Simulation summary

Compound; Symmetry; System; Theory; Remark; Result; experimental value
zinc-blende SiGe; F-43m; (110) surface, 9.8 Å film, hydrogen-capped; PBE; -; ionization energy 4.5 eV; -
Mg3STe2; P3m1; As substituting for Te (site 1 of 2), 1 in 8; LDA; doubtful: the moment doesn't fit the electron count, so bands are partly filled on this k-mesh; "net spin moment of the cell 0.557 μB; largest spin moment on one atom 0.333 μB"; -
HfN (hafnium(III) nitride); No. 194; (101̄0) slab, 5.4 Å thin film; PBEsol; -; surface energy 2.3 J/m2; -
CsCl-type PdLi (110); No. 221; 4.2 Å thin film; PBE; -; work function 3.8 eV; -
HfZr; P-6m2; (11-20) surface, 6.4 Å film; PBE; -; "mean distance to the nearest neighbour 3.019 Å; distance between the film's outermost nuclei 4.528 Å; shortest distance between two atoms 3.019 Å"; -
GaS (gallium monosulfide); No. 187; -; PET-MAD-S 1.6+D3(BJ) (machine-learned potential); -; volume 21 Å³/atom; GaS (P63/mmc): volume 21.57 Å³/atom (diffraction)
GaYO₃; No. 12; -; PET-MAD-S 1.6 (machine-learned potential); -; volume 14 Å³/atom; -
InAs (indium monoarsenide); -; Ge dopant on an As site, 1 of 16 replaced; PBEsol; doubtful; "net spin moment of the cell 0.410 μB; largest spin moment on one atom 0.061 μB"; -
ordered Sn₀.₅Ge₀.₅O₂ (100); No. 65; 6.5 Å thin film; HSE06; -; ionization energy 9.4 eV; -
CaCuP; P63/mmc; -; PBE; -; calculated band gap 0.0 eV; CaCuP (hexagonal, planar Cu-P sheets, P63/mmc): band gap 0.9 eV (film, optical transmission and reflection)
TiGeO4; Cmmm; (010) surface, 6.4 Å film; PBEsol; -; ionization energy 7.9 eV; -
SnCd₃Te₄; No. 123; -; r2SCAN; doubtful; density of states within about 0.4 eV of the Fermi level 0.195 states/eV per atom; -